DFT results

CsRbThPbS₄ (P2/m, monoclinic) by PBEsol -> total (electronic + ionic) dielectric constant 17.4
RuPt₅ (Cmmm, orthorhombic) by HSE06 -> electronic DOS in a window of about ±0.2 eV centered on the Fermi energy 1.114 states/eV per atom
SrAgSi3 (I4mm) by r²SCAN -> volume per atom 19.7 Å^3/atom
CdBeSSe (Pmn2₁, orthorhombic), (001) in-plane biaxial strain of +2.4% by PBEsol -> energy difference ΔE with respect to the unstrained lattice 9.562 meV per atom, mean in-plane stress (negative in compression) 3.047 GPa
PbMgC2O6 (R-3) by rMGGAC (remark: doubtful) -> hole eff. mass (directional harmonic avg.) 2.550 m_e
ordered Sn₀.₂₅Ge₀.₇₅C₂ (P3m1, trigonal) by PET-MAD-S 1.6 (machine-learned potential) -> E_form 0.99 eV atom⁻¹
KLaSe₂ (P-3m1, trigonal) by WC -> E_form -1.82 eV atom⁻¹
Rb2PtSe2 (Immm), +3.6% biaxial strain in the (100) plane, other dimensions held by SOGGA -> energy difference ΔE with respect to the unstrained lattice 12.47 meV per atom, mean in-plane stress (negative in compression) 1.836 GPa
ScGaF₆ (Fm-3m, cubic) by HSE06 (remark: doubtful) -> hole eff. mass (directional harmonic avg.) 2.968 m_e
ordered Ge₀.₇₅Si₀.₂₅C (Pm, monoclinic) by optB88-vdW -> volume per atom 12.8 Å^3/atom
ordered In₀.₆Al₀.₄As₀.₂Sb₀.₈ (R3m, rhombohedral), (0001) in-plane biaxial strain of -1% by r²SCAN -> energy difference ΔE with respect to the unstrained lattice 2.154 meV per atom, mean in-plane stress (negative in compression) -1.114 GPa
ordered Sc₀.₂Al₀.₈N (I4/m, tetragonal) by PET-MAD-S 1.6 (machine-learned potential) -> volume per atom 8.9 Å^3/atom
CoPtBr6 (R-3) by PBEsol (remark: without LO-TO splitting) -> ω_max(Γ) 215 1/cm
Ba₂InAlO₅ (Imma, orthorhombic) by HSE06 -> theoretical VBM–CBM gap 3.26 eV
LuRhH₆ (R-3m, rhombohedral) by PBEsol -> theoretical minimum vertical band gap 1.721 eV
HfZrSnC (P-6m2) by r²SCAN -> electronic DOS in a window of about ±0.2 eV centered on the Fermi energy 0.366 states/eV per atom
LaSeBr (P4/nmm, tetragonal) by HSE06+D3 (remark: without LO-TO splitting) -> ω_max(Γ) 192 1/cm
C16 Zr₂Fe by MACE-MPA-0 (machine-learned potential) -> volume per atom 18.5 Å^3/atom [experiment: volume 19.01 Å³/atom (diffraction)]
Rb₂K₃AgO₂Te (Pmm2, orthorhombic), (100) in-plane biaxial strain of +3% by r2SCAN+D4 -> energy difference ΔE with respect to the unstrained lattice 8.724 meV per atom, mean in-plane stress (negative in compression) 1.386 GPa
Ca2V2O7 (P-1), +1% biaxial strain in the (001) plane by HSEsol -> theoretical minimum vertical band gap 4.512 eV [experiment: unstrained Ca2V2O7 (P-1): band gap 2.67 eV (powder, UV-visible absorption edge)]
AlBPSb (P3m1, trigonal), (0001) in-plane biaxial strain of -1% by SevenNet-l3i5 (machine-learned potential) -> volume per atom 19.3 Å^3/atom
ordered Mg₀.₂₅Zn₀.₇₅S (P-43m, cubic), keeping the Zn₃CdS₄ lattice by r²SCAN -> total (electronic + ionic) dielectric constant 8.3
TiAl2Si (I4/mmm) by SevenNet-l3i5 (machine-learned potential) -> Hill-averaged shear modulus GH 30.32 GPa, Young's modulus E in the Hill approximation 83.19 GPa, elastic stiffness constant C11 159.6 GPa, elastic stiffness constant C12 151.8 GPa, elastic stiffness constant C13 49.40 GPa, elastic stiffness constant C33 171.9 GPa
BaMgSnSe₄ (P4/nbm, tetragonal), keeping the BaMgTiSe₄ lattice by RS-DDH -> theoretical minimum vertical band gap 3.020 eV
CoRh₇ (Fm-3m, cubic) by WC (remark: not the ground state) -> electronic DOS in a window of about ±0.2 eV centered on the Fermi energy 1.360 states/eV per atom, spin polarisation of the electronic states near the Fermi level 0.16 %, maximum local spin moment 1.924 μB
Sn₄C₃Ge (I-42m, tetragonal) by PET-MAD-S 1.6 (machine-learned potential) -> lowest zone-center optical phonon frequency (negative if imaginary) 92.80 1/cm
Zn2SnSe4 (I-4), at 6 GPa by PBEsol -> lowest zone-center optical phonon frequency (negative if imaginary) 63.83 1/cm
ordered Sc₀.₂₅In₀.₅Al₀.₂₅N (Amm2, orthorhombic), at 8 GPa by PET-MAD-S 1.6 (machine-learned potential) -> volume per atom 13.3 Å^3/atom
BaPdO₃ (P6₃/mmc, hexagonal) by MACE-MPA-0 (machine-learned potential) -> E_form -1.54 eV atom⁻¹
MoAu (P21/m) by HSE06 -> volume per atom 16.8 Å^3/atom
ZnTe (P6₄22, hexagonal), (11-20) in-plane biaxial strain of -1.2% by r²SCAN (remark: without LO-TO splitting) -> ω_max(Γ) 198 1/cm [experiment: unstrained ZnTe (F-43m): highest zone-centre phonon 176.8 cm⁻¹ (inelastic neutron scattering at room temperature)]
HfAuAg (I4mm, tetragonal) by HSE12s -> electronic DOS in a window of about ±0.2 eV centered on the Fermi energy 0.384 states/eV per atom, average vF 2.446 10⁵ m/s